DFT results

PBE0 predicts that monoclinic copper(II) oxide [C2/c] has a spin moment per Cu atom of 0.70 μB. Experimentally, CuO (C2/c) has an ordered moment of 0.68 μB (monoclinic tenorite, AF1 collinear AFM phase, for Cu, neutron diffraction).